How well do first-principles methods describe half-Heusler VFeSb?

### Lattice constant a
| source | value | notes |
|---|---|---|
| PBE | 5.793 Å | calculated |
| PBEsol | 5.722 Å | calculated |
| r²SCAN | 5.752 Å | calculated |
| expt. | 5.82 Å | powder |
| expt. | 5.83 Å | half-Heusler |
| expt. | 5.823 Å | MgAgAs type (half-Heusler) |

### Lattice thermal conductivity at 300 K
| source | value | notes |
|---|---|---|
| PET-OMat-S+D3(BJ) (machine-learned potential) | 24.67 W/(m K) | calculated |
| PET-OMat-S (machine-learned potential) | 19.08 W/(m K) | calculated |
| PBEsol | 23.91 W/(m K) | calculated |
| r²SCAN | 26.53 W/(m K) | calculated |
| PET-MAD-S 1.6 (machine-learned potential) | 17.67 W/(m K) | calculated |
| expt. | 13 W/(m K) | thermal conductivity, 300 K |